Computed values

r²SCAN gives strontium indium nitride (Sr2InN) (Cmcm, #63) a volume of 26 Å³ per atom.
r²SCAN gives Li3Pt2Sb2 (R-3m) (no spin) a volume of 18 Å³ per atom.
r²SCAN gives lithium copper hydride (LiCuH2) (R-3m, #166) a volume of 9 Å³ per atom.
r²SCAN gives intermetallic MgNiPdSn2 (P3m1, #156) a volume of 19 Å³ per atom.
r²SCAN+rVV10 predicts that palladium platinum telluride (PdPtTe2) (R3m, #160) has a volume of 23 Å³ per atom.
r²SCAN predicts that sodium copper tin arsenide (Na2CuSn14As2) (F-43m, #216) has a volume of 34 Å³ per atom.
r²SCAN predicts that potassium tungsten oxide (K2W4O13) (C2, #5) has a volume of 15 Å³ per atom.
r²SCAN gives nickel tin nitride (Ni3SnN) (Pm-3m, #221) a volume of 12 Å³ per atom.
r²SCAN gives NaW2N2F7 (Cm, #8) a volume of 15 Å³ per atom.
r²SCAN gives tantalum iridium silicide (Ta6IrSi) (Pm-3, #200) a volume of 17 Å³ per atom.
r²SCAN predicts that MgHCl (Pnma) has a volume of 17 Å³ per atom.
r²SCAN predicts that manganese molybdenum nitride (MnMoN2) (Pbcm, #57) has a volume of 10 Å³ per atom.
r²SCAN+rVV10 gives orthorhombic CsH2AsO4 a volume of 15 Å³ per atom. In experiments on CsH2AsO4 (Fdd2), the volume is 15.72 Å³/atom (diffraction).
r²SCAN predicts that Sr(PF6)F (P21/c, #14) has a volume of 13 Å³ per atom.
r²SCAN gives BaCu2 (Cmcm) a volume of 31 Å³ per atom.
r²SCAN+D4 predicts that uranium oxide (UO3) (P63/mmc, #194) has a volume of 13 Å³ per atom. Experiment gives UO3 (Pm-3m) a volume of 18.06 Å³/atom (diffraction).
r²SCAN gives barium mercury arsenide (BaHg2As2) (I4/mmm, #139) a volume of 27 Å³ per atom.
r²SCAN+rVV10 gives Zr2O3(CNO)2 (P-1, #2) a volume of 16 Å³ per atom.
r²SCAN predicts that RaHBr (Pnma, #62) has a volume of 27 Å³ per atom.
r²SCAN gives thallium lanthanum oxide (TlLaO2) (R-3m, #166) a volume of 19 Å³ per atom.
r²SCAN gives TlSrPOS3 (Pnma, #62) a volume of 27 Å³ per atom.
GGA-PBEsol predicts that Rb3Nb3O6(BO3)2 (P31m, #157) has a volume of 13 Å³ per atom.
r²SCAN predicts that magnesium rhodium silicide (Mg2RhSi) (F-43m, #216) has a volume of 15 Å³ per atom.
r²SCAN+rVV10 predicts that lithium lanthanum iodide (LiLaI4) (I41/a, #88) has a volume of 37 Å³ per atom.